Simulation summary

r2SCAN meta-GGA gives W2TaZr2C3 [I4/mmm, tetragonal] a shear modulus of 162.6 GPa and a Young's modulus of 405 GPa. r2SCAN+rVV10 predicts that AuYBaSe3 [Cmcm, orthorhombic] has a bulk modulus of 53 GPa. Experiment gives SrCN2 (R-3m) a volume of 17.12 Å³/atom (293 K, diffraction). r2SCAN meta-GGA predicts that β-SrCN2 [R-3m, rhombohedral] has a volume of 17.2 Å³/atom. r2SCAN meta-GGA predicts that W2AlCuN4 [Pnnm, orthorhombic] has a density of 11.34 g/cm³, an energy above competing phases of 184 meV/atom and a cohesive energy of 5.90 eV/atom. As measured, CsAuBr3 (I4/mmm) has a band gap of 1.6 eV (optical measurement). HSE06 hybrid DFT gives CsAuBr3 [C2/m] a computed band gap of 1.74 eV. DFT (PBEsol) gives perovskite NbCaO3 a volume of 12.1 Å³/atom. r2SCAN meta-GGA gives Ti8Ni2SrNaN12 [C2/m, monoclinic] (remark: the magnetic order is undecided) a largest atomic moment of 0.75 μB, a magnetisation of 0.06 T, a size of the spin polarisation at Fermi level of 48 % and a lead of parallel spins over the best other order of 0.0 meV per magnetic atom. r2SCAN+U predicts that FeLi2P4O12 [Pc, monoclinic] has a formation energy of -2.42 eV/atom. r2SCAN+rVV10 gives Cr4Pd [I4/m] a bulk modulus of 116 GPa. r2SCAN+rVV10 gives Al2MoTe4 [C2/m] a density of 4.75 g/cm³, an energy above competing phases of 61 meV/atom, a cohesive energy of 3.75 eV/atom and a states at Fermi level of 0.22 per eV per atom. r2SCAN meta-GGA predicts that NbAl3O6 [P1, triclinic] has a net magnetic moment of 0.00 μB/atom. When Mn3O4 (I41/amd) is measured, the volume is 11.21 Å³/atom (diffraction). r2SCAN+U predicts that Mn3O4 [Pbcm] has a volume of 10.2 Å³/atom. r2SCAN+rVV10 predicts that AuCu4PO4 [P-1, triclinic] has a largest atomic moment of 0.43 μB, a magnetisation of 0.00 T, a size of the spin polarisation at Fermi level of 0.00 % and a lead of parallel spins over the best other order of -5 meV per magnetic atom. r2SCAN+rVV10 predicts that NiRh2Sb3 [P-6m2] has a volume of 20.2 Å³/atom. HSE06 hybrid DFT gives Fe2Mn5S8 [Aea2, orthorhombic] a computed least direct gap of 1.69 eV. a photovoltaic cell's simulation (drift-diffusion from r2SCAN+rVV10 and HSE06, with an input set by hand) predicts that TeS2 [Ama2] (light: 520, lifetime: 1, gap: HSE06, bands: semilocal, shift: -0.32) (remark: with an input set by hand) has a cell efficiency under the laser at 520 nm of 48.6 %, an open-circuit voltage under the laser at 520 nm of 1.44 V, a short-circuit current per watt under the laser at 520 nm of 394 mA/W and a fill factor under the laser at 520 nm of 86 %. r2SCAN+U gives LiFe2O5B [Pbam, orthorhombic] a shear modulus of 70 GPa and a Young's modulus of 181 GPa. r2SCAN+rVV10 predicts that HgZnSn2Sb4 [I-4] has a density of 6.28 g/cm³, an energy above competing phases of 24 meV/atom, a cohesive energy of 2.56 eV/atom and a states at Fermi level of 0.00 per eV per atom. r2SCAN meta-GGA gives ScFeAsTe [P3m1] a largest atomic moment of 3.09 μB, a magnetisation of 0.00 T, a size of the spin polarisation at Fermi level of 0.00 % and a lead of parallel spins over the best other order of -129 meV per magnetic atom. r2SCAN meta-GGA gives MnO3 [R-3c, rhombohedral] a density of 4.49 g/cm³, an energy above competing phases of 516 meV/atom, a cohesive energy of 3.91 eV/atom and a states at Fermi level of 0.27 per eV per atom. r2SCAN meta-GGA gives IrMnLa2N4 [P4/mmm, tetragonal] a net magnetic moment of 0.00 μB/atom. r2SCAN meta-GGA gives Al3Ni2Y3O12 [Ia-3d, cubic] a density of 4.89 g/cm³ and a cohesive energy of 6.23 eV/atom. r2SCAN meta-GGA predicts that Mo4YN5 [P4/mmm, tetragonal] has a density of 7.67 g/cm³, an energy above competing phases of 16 meV/atom, a cohesive energy of 5.89 eV/atom and a states at Fermi level of 0.28 per eV per atom. optB86b-vdW gives Hf2CoSe6 [P-3m1, trigonal] a formation energy of -0.97 eV/atom.